First-principles data

SnZn$_3$Hf$_4$O$_{12}$ (space group Im$\bar{3}$) by DFT (PBEsol) -> computed VBM–CBM gap 3.53 eV
Na$_2$MnCl$_4$ (space group Pbam), uniaxial strain ε = -1.5% along [001] by DFT (PBE) (remark: doubtful) -> electron effective mass m* 2.80 m_e
Ca$_2$TiSnO$_6$ (space group P4/mmm), under 12 GPa pressure by DFT (r2SCAN) -> relative volume change -5.636 %
Ge$_3$Sn (space group Cm) by PET-OMat-S (machine-learned potential) -> volume per atom 27.0 Å3/atom
Ag2Cu3AuSn2 (space group Pm) by DFT (PBEsol) -> E$_{form}$ -0.02 eV per atom
Se (space group P3$_1$21), shear strain of +1.2% between the [0001] and [11$\bar{2}$0] directions by PBE+D3(BJ) (remark: without LO-TO splitting) -> highest-frequency Γ mode without LO–TO splitting 203 cm⁻¹; vs experiment: unstrained Se (P3221): highest zone-centre phonon 237 cm⁻¹ (Raman-active A1 mode)
CdO (space group F-43m) by MACE-MPA-0 (machine-learned potential) -> Hill shear modulus 17.81 GPa, Young's modulus (Voigt–Reuss–Hill average) 50.09 GPa, elastic stiffness c11 99.99 GPa, elastic stiffness c12 83.81 GPa, elastic stiffness c44 29.97 GPa, Poisson's ratio ν$_H$ in the Hill approximation 0.406
MgZn$_3$O$_4$ (space group P$\bar{4}$3m) by hybrid DFT (HSE06) -> computed E$_g$^dir 2.928 eV; vs experiment: MgZn3O4 (alloy, P63mc): band gap 3.83 eV (film, optical absorption)
MnCO3 (space group R-3c), on the lattice of ZnCO3 by DFT (PBE) -> largest single-site spin moment (m$_{max}$) 4.519 μ_B; vs experiment: unstrained MnCO3 (calcite, R-3c): ordered moment 5 μB (for Mn)
PbSi5 (space group P3m1), +2.4% uniaxial strain along [0001] by DFT (PBE) -> DOS near E$_F$ (about ±0.2 eV) 0.181 states/eV per atom
Ta2S5 (space group Cmmm) by DFT (PBE) -> E$_{form}$ -0.62 eV per atom
NaTaO3 (space group R3c) by hybrid DFT (HSE06) -> computed E$_g$^dir 4.161 eV; vs experiment: NaTaO3 (orthorhombic perovskite, Pnma): band gap 4.0 eV
KH2PO3S (space group Cm), +1% biaxial strain in the (010) plane, other dimensions held by DFT (PBEsol) -> lowest optical-branch frequency at the BZ center (negative for an imaginary mode) 77.16 cm⁻¹, orientationally averaged electronic relative permittivity ε$_r$,∞ 2.763, static refractive index n(0) averaged over directions 1.662
GaAl4Sb5 (space group Imm2), -2.25% biaxial strain in the (010) plane by DFT (PBEsol) -> computed E$_g$^dir 0.795 eV; vs experiment: Al0.8Ga0.2Sb (alloy, F-43m): band gap 1.49 eV (300 K, cast ingot, p-type 8.6e17 to 2.8e18 cm-3, optical)
TaMoCo$_6$ (space group P4/mmm), under 10 GPa pressure by DFT (r2SCAN) -> DOS near E$_F$ (about ±0.2 eV) 0.794 states/eV per atom
MnFeNi$_6$ (space group Fm$\bar{3}$m) by PET-OMat-S (machine-learned potential) -> Hill shear modulus 92.58 GPa, Young's modulus (Voigt–Reuss–Hill average) 238.1 GPa, elastic stiffness c11 256.8 GPa, elastic stiffness c12 149.7 GPa, elastic stiffness c44 133.6 GPa
La$_2$ScBiO$_6$ (space group Fm$\bar{3}$m) by HSEsol -> computed E$_g$^dir 1.927 eV
MnFeCo$_6$ (space group P4/mmm) by MEAM (force field) (remark: without LO-TO splitting) -> highest-frequency Γ mode without LO–TO splitting 274 cm⁻¹
LiPtF$_6$ (space group R$\bar{3}$), uniaxial strain ε = +1% along [0001] by MACE-MPA-0 (machine-learned potential) -> volume per atom 13.8 Å3/atom
CdZnTe$_2$ (space group R3m), shear strain of +2.25% between the [1$\bar{1}$00] and [11$\bar{2}$0] directions by revPBE+D3(BJ) -> hole eff. mass (directional harmonic avg.) 0.185 m_e, strain-induced change in total energy 0.918 meV/atom, shear stress σ$_s$ 0.418 GPa
C, two-dimensional structure, uniaxial strain of -2% in the sheet plane, transverse to the shortest primitive vector by non-SCC DFTB+LJ (tight binding) (remark: doubtful: the k-mesh, or the interpolation on it, may be too coarse) -> strain-induced change in total energy 12.34 meV/atom, in-plane uniaxial stress (+ tensile, − compressive) -7.884 N/m
Ge, two-dimensional structure by DFT (PBEsol) (remark: without LO-TO splitting) -> highest-frequency Γ mode without LO–TO splitting 338 cm⁻¹
TiWCN (space group R3m) by MACE-MPA-0 (machine-learned potential) -> volume per atom 10.0 Å3/atom
NbSF$_2$ (space group P4/mmm), -1.5% (001) biaxial strain by DFT (PBEsol) (remark: doubtful) -> strain-induced change in total energy 8.387 meV/atom
AgCoSn$_2$O$_6$ (space group C222) by PBE+U -> net magnetic moment μ 0.00 μB per atom
HgTe5 (space group Pmna) by DFT (PBEsol) -> computed VBM–CBM gap 0.00 eV
SnSi2O6 (space group C2) by DFT (r2SCAN) -> electron effective mass m* 0.58 m_e
CSi$_2$ (space group I$\bar{4}$m2) by DFT (PBEsol) -> DOS near E$_F$ (about ±0.2 eV) 0.216 states/eV per atom, Hill shear modulus 71.90 GPa, Young's modulus (Voigt–Reuss–Hill average) 187.0 GPa, elastic stiffness c11 212.1 GPa, elastic stiffness c12 107.4 GPa, elastic stiffness c13 125.0 GPa
Li$_6$O$_2$ClBr (space group P4/mmm) by MACE-MPA-0 (machine-learned potential) -> E$_{form}$ -1.84 eV per atom
SrPbO$_3$ (space group Pm$\bar{3}$m) by DFT (r2SCAN) (remark: doubtful: it includes the strain energy of another functional's geometry) -> relative energy E$_{rel}$ (reference: Cmcm structure) 103.1 meV/atom
LuTaO4 (space group Imm2) by DFT (r2SCAN) -> computed VBM–CBM gap 2.67 eV
MgGeN$_2$ (space group P2$_1$/c), +2% (010) biaxial strain by PET-OMAD-S (machine-learned potential) -> volume per atom 12.7 Å3/atom